Calculated properties

Within r2SCAN, Au8AgIn2 (Immm, No. 71) is found to have an a-axis lattice constant of 4.030 Å, a b of 8.626 Å, a cell length c of 12.00 Å, a calculated density of 15.23 g/cm³, an avg. NN distance rNN of 2.832 Å and a shortest nearest-neighbor distance of 2.810 Å.
Within HSE06, Mo2SiGe3 (0 1 0) (Cm, No. 8) (8.2-Å-thick slab) (remark: doubtful: it includes the strain energy of another functional's geometry) is found to have a surface energy of 2.48 J/m2.
Within PET-OMAD-S (machine-learned potential), BaSr3Ca4Bi4S2 (Amm2, No. 38) is found to have a cell volume per atom of 33.6 Å³/atom.
A Se_{Te} center in La4SbAs2Te (P2/m, No. 10) (1 out of 4) was studied in r2SCAN, where its a-axis lattice constant equals 7.734 Å, its b equals 4.465 Å, its cell length c equals 7.808 Å, its ⟨d⟩ from the doped site to its 6 NNs equals 3.194 Å and its change in average atomic volume equals -1.002 %.
Within r2SCAN, Ba2LuWO6 (1 1 0) (Fm-3m, No. 225) (8.8-Å-thick slab) is found to have a calculated band gap Eg of 0.00 eV.
Within SevenNet-0 (machine-learned potential), CrCo4 (1 1 0) (I4/m, No. 87) (11.6-Å-thick slab) is found to have a surface energy of 2.33 J/m2.
Within PET-MAD-S 1.6 (machine-learned potential), a Cd_{Al} center (next to 2 Ag and 10 Al) in Ag5Al6 (C2/m, No. 12) (1 out of 18) is found to have a substitution energy of 0.42 eV.
A Bi_{Sn} center (site 5 of 5) in Sn5Ge3Si4 (Pm, No. 6) (1 out of 10) was studied in PBEsol, where its substitution energy equals 0.67 eV.
Within r2SCAN, TaVMnOs (I4/mmm, No. 139) is found to have a formation energy per atom of -0.22 eV/atom.
Within r²SCAN+SOC, the (10-10) surface of AuCu5 (P-62m) (7.8 Å film) (remark: doubtful) is found to have an electronic DOS in a window of about ±0.2 eV centered on the Fermi energy of 0.405 states/eV per atom.
Ca2CdAsBi (1 1 0) (Cmc21, No. 36) (8.6-Å-thick slab) was studied in N12, where its surface energy equals 0.71 J/m2.
WSnS4 (P1, No. 1) was studied in rVV10, where its electronic DOS in a window of about ±0.4 eV centered on the Fermi energy equals 0.422 states/eV per atom, its GH equals 17.33 GPa, its E_Hill equals 44.43 GPa and its polycrystalline Poisson's ratio ν (Hill average) equals 0.282.
A V_{H} (q = 0) center in Cs2PdH2 (I4/mmm, No. 139) (25 atoms/cell) was studied in PBEsol, where its total magnetic moment per cell equals 1 μB and its largest on-site spin moment equals 0.048 μB.
CdAlSbSe (11-20) (R3m, No. 160) (19.5-Å-thick slab) was studied in r2SCAN, where its ionization potential equals 5.31 eV.
Within PBEsol, Sc2Fe3Cu (P63/mmc) is found to have an elastic constant C13 of 81.29 GPa, an elastic constant C33 of 240.2 GPa, an elastic constant C44 of 50.77 GPa, a largest on-site spin moment of 1.625 μB, a polycrystalline Poisson's ratio ν (Hill average) of 0.309 and an isotropic aggregate VP of 5.659 km s⁻¹.
Within PBEsol, AcSCl (1 1 0) (F-43m, No. 216) (17.2-Å-thick slab) is found to have a surface energy of 0.50 J/m2.
In3Au2P5 (C2/m) was studied in MACE-MPA-0 (machine-learned potential), where its formation energy per atom equals 0.11 eV/atom.
AuCu3 (Pmmm, No. 47) was studied in r2SCAN, where its electronic DOS in a window of about ±0.4 eV centered on the Fermi energy equals 0.282 states/eV per atom.
Within HSE06, SnPo (1 1 0) (F-43m, No. 216) (12.7-Å-thick slab) is found to have a calculated band gap Eg of 0.54 eV.
Within PBEsol, the (100) surface of InAlSb2 (P-4m2) (15.7 Å film) is found to have a surface energy of 0.52 J/m2.
Within r2SCAN, a Zn_{Pd} center in ZrPdSi (Pnma, No. 62) (1 out of 8) is found to have an a-axis lattice constant of 6.621 Å, a b of 3.913 Å, a cell length c of 7.603 Å, a ⟨d⟩ from the doped site to its 12 NNs of 2.844 Å and a change in average atomic volume of 0.015 %.
Within HSE06, a N_{O} center (site 3 of 3) in Gd2Ge2O7 (C2/m, No. 12) (1 out of 21) (remark: doubtful: it includes the strain energy of another functional's geometry) is found to have a substitution energy of 5.15 eV.
YFe2O4 (P2/m, No. 10) was studied in r²SCAN+rVV10, where its largest on-site spin moment equals 3.673 μB.
Within r2SCAN, HfGaAl (P4/nmm, No. 129) is found to have an a-axis lattice constant of 3.863 Å, a cell length c of 6.962 Å, a calculated density of 8.796 g/cm³, an avg. NN distance rNN of 2.702 Å and a shortest nearest-neighbor distance of 2.697 Å.
Within LDA, BaInGaO4 (Imma) (remark: doubtful: it includes the strain energy of another functional's geometry) is found to have a ΔH_mix relative to BaIn2O4 (Fd-3m) and BaGa2O4 (Fd-3m) of -2.902 meV per atom.
Within PBEsol, Cs2TaBr6 (Fm-3m) (remark: without LO-TO splitting) is found to have a top zone-centre optical mode of 206 cm^-1.
A (100)-oriented film of Ti2RuSi2 (around 9 Å in thickness, indices relative to the ordered structure's axes, outermost Ti exchanged for Hf) was studied in HISS, where its work function equals 4.10 eV.
Within PBEsol, CdTe (Pnma) is found to have a cell volume per atom of 32.1 Å³/atom. Experiment gives CdTe (F-43m) a volume of 34.01 Å³/atom (diffraction).
Ti3Ru4Al (1 0 0) (I4/mmm, No. 139) (4.3-Å-thick slab) was studied in HSE06 (remark: doubtful: it includes the strain energy of another functional's geometry), where its surface energy equals 2.84 J/m2.
Within rev-vdW-DF2, the (010) surface of Pd5Sn (Cmmm) (11.4 Å film) is found to have a work function of 5.22 eV.
Within PBEsol, MnFe3Ni2 (1 1 0) (P4mm, No. 99) (6.0-Å-thick slab) is found to have an electronic DOS in a window of about ±0.2 eV centered on the Fermi energy of 1.152 states/eV per atom, an electron spin polarization in an energy window around EF of -57.89 % and a largest on-site spin moment of 3.587 μB.
Within r2SCAN, Ga substituting for Sn in La6SnBi (P4/mmm) (1 in 4) is found to have an electronic DOS in a window of about ±0.4 eV centered on the Fermi energy of 1.184 states/eV per atom.